orthorhombic NiRuCu3 in Imm2, no. 44 (+2.25% shear strain between [010] and [100]) was studied in r²SCAN, where its mean distance to the nearest neighbour equals 2.497 Å, its shortest distance from Cu to its first shell of neighbours equals 2.479 Å and its longest distance from Cu to its first shell of neighbours equals 2.645 Å.
Within PET-OMat-S (machine-learned potential), MgPd5AlGa in I4mm is found to have an energy of formation of -0.71 eV per atom.
Within LDA, rocksalt GaTe (+0.5% uniaxial strain along [110]) is found to have a density of states within about 0.2 eV of the Fermi level of 0.379 states/eV per atom, a mean Fermi velocity of 11.97 10⁵ m/s, an energy relative to the unstrained cell of 0.094 meV/atom and a uniaxial stress, positive in tension of 0.267 GPa.
scheelite SrWO4 (-3.6% biaxial strain in the (110) plane, other dimensions held) was studied in LMBJ, where its theoretical smallest direct gap equals 5.594 eV.
rhombohedral HfTiSnS6 in R-3, no. 148 (R-3 order with 100% unlike pairs) was studied in MACE-MPA-0+D3(BJ) (machine-learned potential) (remark: doubtful: it relaxed to a cell whose proportions differ from the given one's by over 8%), where its bulk modulus equals 52 GPa.
rhombohedral InGa6P7 in R3, no. 146 was studied in HSE06, where its theoretical smallest direct gap equals 2.471 eV and its hole mass (harmonic mean over directions) equals 0.223 m_e.
Within r²SCAN, hexagonal UAu2 in P6/mmm, no. 191 (remark: not the ground state; doubtful: it relaxed to a cell whose proportions differ from the given one's by over 8%) is found to have a density of states within about 0.2 eV of the Fermi level of 0.907 states/eV per atom, a mean Fermi velocity of 3.009 10⁵ m/s, a spin polarisation near the Fermi level of 29.69 % and a largest spin moment on one atom of 2.276 μB. In experiments on it, the ordered moment is 1 μB (for U, 2 K, magnetometry and neutron diffraction).
TlBiS2 in R3m was studied in PET-OMat-S (machine-learned potential), where its shear modulus (Hill average) equals 14.32 GPa, its Young's modulus (Hill average) equals 37.58 GPa, its elastic constant C11 equals 57.66 GPa, its elastic constant C12 equals 23.01 GPa, its elastic constant C13 equals 21.50 GPa and its elastic constant C33 equals 52.85 GPa.
W5Co in Cmmm (-1.5% uniaxial strain along [100]) was studied in PBEsol+DMFT, where its largest lasting moment of a d shell in the paramagnet equals 1.041 μB, its largest instantaneous moment of a d shell equals 1.670 μB and its mass enhancement of the quasiparticles equals 2.143.
NaLiSnTeO6 in R3 was studied in SevenNet-l3i5 (machine-learned potential), where its energy of formation equals -1.55 eV per atom.
Within PBEsol, Si3GeC2 in Cmc21 (-0.5% uniaxial strain along [100]) is found to have a theoretical smallest direct gap of 1.291 eV.
Within r²SCAN, rhombohedral Pb2SiC in R3m, no. 160 (at 1 GPa) is found to have a density of states within about 0.2 eV of the Fermi level of 0.284 states/eV per atom.
Within r2SCAN+rVV10, hexagonal PbSe in P63mc, no. 186 is found to have an elastic constant C33 of 21.86 GPa, an elastic constant C44 of 11.41 GPa and a Poisson's ratio (Hill average) of 0.286. Experiment gives PbSe (Fm-3m) a Poisson's ratio of 0.27 (polycrystal).
monoclinic Cr2TaHfC4 in P2/m, no. 10 was studied in HSE06 (remark: not the ground state), where its volume equals 10.5 Å³ per atom.
Within vdW-DF2, tetragonal Hf3Te2 in I4/mmm, no. 139 is found to have a theoretical band gap of 0.00 eV.
orthorhombic Li2O in Pnma, no. 62 (at 12 GPa) was studied in LAK, where its theoretical band gap equals 8.47 eV. Measurements on Li2O (Fm-3m) at ambient pressure find a band gap of 8.0 eV.